Simulation summary

DFT (PBEsol) run on Mo2Ru2CoIrSi6 (space group Fmm2, orthorhombic), sheared by +3.6% between the [010] and [001] axes finished: mean density of states in a window of roughly ±0.4 eV centred on EF = 0.441 states/eV per atom, strain energy per atom = 2.130 meV per atom, shear stress = 1.423 GPa
DFT (LDA) run on LaCu2InO4 (space group P-3m1) finished: lowest optical-branch frequency at the BZ center (negative for an imaginary mode) = 30.99 1/cm
rev-vdW-DF2 run on ZrSSe (space group P3m1, trigonal), external pressure of 1.5 GPa finished: calculated minimum direct band gap = 1.142 eV
DFT (PBEsol) run on Zn4TaPN6 (space group Cm, monoclinic) finished: bulk modulus K = 169 GPa
vdW-DF-cx run on Ti2N2O (space group C2/m, monoclinic) (remark: doubtful: it includes the strain energy of another functional's geometry) finished: enthalpy of formation = -2.06 eV atom⁻¹
PBEsol0 run on NaLiS (space group F-43m, cubic) finished: calculated minimum direct band gap = 4.768 eV
HSEsol run on B2 CoAl (space group Pm-3m), +3% shear strain between [001] and [110] finished: mean density of states in a window of roughly ±0.2 eV centred on EF = 0.194 states/eV per atom, mean Fermi velocity ⟨vF⟩ = 3.750 10⁵ m/s, strain energy per atom = 5.470 meV per atom, shear stress = 5.387 GPa
PET-OMat-S (machine-learned potential) run on BiNbO4 (space group Pbcn) (remark: without LO-TO splitting) finished: highest-frequency Γ mode without LO–TO splitting = 735 1/cm; vs experimental value: BiNbO4 (Pnna): highest zone-centre phonon = 894 cm⁻¹ (powder, Raman scattering at room temperature)
PET-OMAD-S (machine-learned potential) run on MgHgSn2P4 (space group I-4, tetragonal) finished: G_VRH = 28.94 GPa, Young's modulus E in the Hill approximation = 74.96 GPa, C11 = 84.96 GPa, C12 = 48.76 GPa, C13 = 48.71 GPa, C33 = 87.19 GPa
DFT (r2SCAN) run on ScFeO3 (space group Amm2, orthorhombic) (remark: not the ground state) finished: lowest optical-branch frequency at the BZ center (negative for an imaginary mode) = 182.8 1/cm
r2SCAN+rVV10 run on Sc2GeS4 (space group R-3m, rhombohedral) finished: calculated energy gap = 0.00 eV
DFT (r2SCAN) run on YCd2PO6 (space group R-3, rhombohedral) (remark: without LO-TO splitting) finished: highest-frequency Γ mode without LO–TO splitting = 802 1/cm
r2SCAN-L run on Ta8Al2SiGe (space group P422, tetragonal) finished: enthalpy of formation = -0.33 eV atom⁻¹
DFT (LDA) run on cubic RbMgCl3 finished: total (electronic + ionic) dielectric constant = 8.9
LC-ωPBE run on BaCN2 (space group R-3m, rhombohedral), -1% (0001) biaxial strain finished: calculated energy gap = 9.29 eV
PET-OMat-S (machine-learned potential) run on Y2Co2RhSn (space group C2/m) (remark: without LO-TO splitting) finished: highest-frequency Γ mode without LO–TO splitting = 284 1/cm
HISS run on InSbS3 (space group Cmc21) finished: calculated energy gap = 1.42 eV
DFT (LDA) run on Ca2MgO3 (space group Immm, orthorhombic), external pressure of 1.5 GPa finished: calculated minimum direct band gap = 4.379 eV
hybrid DFT (HSE06) run on KCdSb (space group P63/mmc) finished: calculated energy gap = 0.72 eV
DFT (LDA) run on Ca2Co2BSi (space group Immm), -1% biaxial strain in the (100) plane finished: volume per atom = 16.7 Å^3/atom
PET-OMat-S (machine-learned potential) run on Nb2MoW (space group Ama2, orthorhombic) finished: bulk modulus K = 213 GPa
MACE-MPA-0 (machine-learned potential) run on In6N2P2SbAs (space group P1, triclinic) finished: volume per atom = 23.9 Å^3/atom
DFT (r2SCAN) run on RbCsMgBrCl3 (space group I4mm, tetragonal), +3% biaxial strain parallel to (001), zero out-of-plane strain finished: strain energy per atom = 8.344 meV per atom, mean in-plane normal stress in the tension-positive convention = 1.289 GPa
DFT (PBEsol) run on ZnO (space group P6_3mc, hexagonal), +1% (11-20) biaxial strain finished: volume per atom = 11.9 Å^3/atom